At the hybrid DFT (HSE06) level, HLuO2 (P21/m) shows a net spin moment of 0.0 μB per atom.

At the DFT (r2SCAN) level, F8NbRe (Cmmm) shows a largest atom-resolved magnetic moment of 1.34 μB, a magnetization of 0.00 T and a magnetic energy difference ΔE = E_other − E_FM (lowest-energy other order) of -1 meV per magnetic atom.

According to a study of an altermagnet's splitting in HSE06 (with r2SCAN+U+rVV10's k-mesh correction), BrClCo (I212121) has an average altermagnetic splitting ⟨ΔE⟩ from HSE06 of 0.072 eV.

At the r2SCAN+rVV10 level, Mn3CrS4 (Pm) shows an atomic volume of 21 Å³ per atom.

According to DFT-PBE, BNb5Pt3 (P63/mcm) has a net spin moment of 0.0 μB per atom.

According to DFT (r2SCAN), Mg4O5V (R-3m) has a largest atom-resolved magnetic moment of 2.09 μB, a magnetization of 0.00 T and a magnetic energy difference ΔE = E_other − E_FM (lowest-energy other order) of -368 meV per magnetic atom.

According to DFT (r2SCAN), LiGdO2 (P21/c) has a formation energy of -3.1 eV atom⁻¹.

According to DFT (r2SCAN), stannite Cu2S4SnZn has a formation energy of -0.6 eV atom⁻¹. In the lab, Cu2S4SnZn (I-4) shows a formation enthalpy of -468 kJ/mol, or -0.606 eV per atom (at 298 K, by reaction calorimetry from simple sulphides).